Ba$_{8}$V$_{2}$ON$_{8}$ (P-1, #2) (no spin) was studied in r²SCAN+rVV10, where its shear modulus equals 22.2 GPa and its Young's modulus equals 58.4 GPa. double perovskite Sr$_{2}$LuRuO$_{6}$ was studied in r2SCAN, where its shear modulus equals 79 GPa and its Young's modulus equals 202 GPa. Pd$_{2}$ThO$_{4}$ (I4$_{1}$/a, #88) was studied in r2SCAN, where its shear modulus equals 56 GPa and its Young's modulus equals 154 GPa. LaAgSi$_{2}$ (Cmcm, #63) was studied in r2SCAN, where its shear modulus equals 57 GPa and its Young's modulus equals 143 GPa. La$_{5}$Ru$_{19}$As$_{12}$ (P-62m, #189) was studied in r2SCAN, where its shear modulus equals 75 GPa and its Young's modulus equals 199 GPa. Li$_{2}$Ca$_{3}$Zn$_{2}$P$_{4}$ (C2/m, #12) was studied in r²SCAN+rVV10, where its shear modulus equals 37 GPa and its Young's modulus equals 90 GPa. MgHfIr2 (Fm-3m) was studied in PBEsol, where its shear modulus equals 102 GPa and its Young's modulus equals 262 GPa. tenorite (CuO) was studied in r²SCAN+U, where its shear modulus equals 29 GPa and its Young's modulus equals 80 GPa. In experiments on it, the shear modulus is 47 GPa (polycrystal, measured elastic data extrapolated to full density) and the Young's modulus is 125 GPa (polycrystal, measured elastic data extrapolated to full density). Nb$_{2}$PdSn (Immm, #71) was studied in r2SCAN, where its shear modulus equals 50 GPa and its Young's modulus equals 137 GPa. Within r2SCAN, FePd$_{5}$ (Cmmm, #65) is found to have a shear modulus of 66 GPa and a Young's modulus of 177 GPa. Within r2SCAN, KDyS$_{2}$ (P6$_{3}$/mmc, #194) is found to have a shear modulus of 30 GPa and a Young's modulus of 75 GPa. NbNi$_{4}$Rh (F-43m, #216) was studied in r2SCAN, where its shear modulus equals 124 GPa and its Young's modulus equals 319 GPa. Ra5ScO6 (C2/m) was studied in r2SCAN, where its shear modulus equals 36 GPa and its Young's modulus equals 91 GPa. Ge$_{3}$Te$_{4}$ (R-3m, #166) was studied in r²SCAN+D4, where its shear modulus equals 8 GPa and its Young's modulus equals 22 GPa. Within r2SCAN, Al$_{5}$Ti$_{3}$N$_{8}$ (R-3m, #166) is found to have a shear modulus of 208 GPa and a Young's modulus of 500 GPa. Ba$_{3}$Al$_{2}$Si$_{2}$ (Immm, #71) was studied in r2SCAN, where its shear modulus equals 23 GPa and its Young's modulus equals 57 GPa. Within r2SCAN, NdNiGa (Pnma, #62) is found to have a shear modulus of 32 GPa and a Young's modulus of 85 GPa. Within r2SCAN, CaBN (Cmcm, #63) is found to have a shear modulus of 67 GPa and a Young's modulus of 167 GPa. CaAuGe (Pnma) was studied in r2SCAN, where its shear modulus equals 42 GPa and its Young's modulus equals 106 GPa. Within r²SCAN+rVV10, Tm$_{2}$InTe (Cmcm, #63) is found to have a shear modulus of 38 GPa and a Young's modulus of 97 GPa. Ti$_{6}$CN$_{3}$ (P2$_{1}$/m, #11) was studied in r2SCAN, where its shear modulus equals 121 GPa and its Young's modulus equals 306 GPa. Within r2SCAN, HfTiRe (P4/nmm) is found to have a shear modulus of 70 GPa and a Young's modulus of 182 GPa. Within r²SCAN+rVV10, W$_{2}$N (P6$_{3}$/mmc, #194) is found to have a shear modulus of 143 GPa and a Young's modulus of 381 GPa. In the lab, W2N (fcc, Fm-3m) shows a Young's modulus of 295 GPa (film, 298 K, nanoindentation). Within r2SCAN, YMo$_{2}$Fe$_{5}$Co$_{5}$ (P-1, #2) is found to have a shear modulus of 61 GPa and a Young's modulus of 162 GPa.